DFT (PBE) gives lead titanium tin oxide (Pb₂TiSnO₆) (space group I4mm) (-1% (001) biaxial strain) a theoretical E_gap of 2.50 eV.
HSE06 hybrid DFT predicts that BaPbTi2O6 (space group Amm2) has a theoretical E_gap of 3.51 eV.
DFT (PBE) predicts that cadmium zinc sulfide (CdZnS₂) (space group P3m1) (remark: doubtful) has a total (electronic + ionic) dielectric constant of 10.0.
DFT (PBEsol) gives AlNbO4 (space group P2/c) (remark: doubtful) a harmonic mean of the directional hole effective masses of 2.207 m_e.
PET-OMat-S (machine-learned potential) predicts that ZrVC2 (space group P4/mmm) (+3% biaxial strain in the (001) plane) has a volume of 11.7 Å³/atom.
PET-OMAD-S (machine-learned potential) predicts that h-ScN (space group P63/mmc) (remark: without LO-TO splitting) has a highest optical phonon frequency at Γ of 508 cm^-1. Measurements on ScN (Fm-3m) find a highest zone-centre phonon of 340.7 cm⁻¹ (film, spectroscopic ellipsometry).
HSE06 hybrid DFT predicts that a nanosheet of WS₂ (tungsten disulfide) (biaxially strained in plane by -1%) has a theoretical minimum direct band gap of 2.462 eV.
DFT (PBEsol) gives As1 Ga1 In1 Sb1 (space group C2/m) (P = 2 GPa) a volume of 21.8 Å³/atom.
DFT (PBE) predicts that intermetallic FeCo₃PtNi₃ (space group P4̄m2) has a magnetic moment of 1.24 μ_B/atom.
DFT (PBEsol) predicts that indium gallium selenide (InGaSe₂) (space group P4/mmm) has a C13 of 40.35 GPa, a C33 of 112.9 GPa, a C44 of 16.43 GPa, a νH of 0.346, a longitudinal sound velocity vl (polycrystalline) of 3.811 km s⁻¹ and a polycrystalline transverse sound velocity of 1.847 km s⁻¹.
PW91 predicts that IrSn2 (space group Fm-3m) (at 2 GPa) (remark: without LO-TO splitting) has a highest optical phonon frequency at Γ of 147 cm^-1.
PBE0 gives sodium vanadium nitride (Na₃V₆N₁₁) (space group P4bm) a theoretical E_gap of 2.39 eV.